1. willemite-II Si₃N₄, under biaxial strain of -3% in the (111) plane: MACE-MPA-0 (machine-learned potential) atomic volume 9 Å³/atom [experiment: unstrained Si3N4 (P63/m): volume 10.42 Å³/atom (diffraction)]
2. InGa₃TeSe₃ (P3m1, #156), +1.5% equibiaxial strain in (0001), other strain components zero: PBE0 calculated minimum direct energy gap 1.545 eV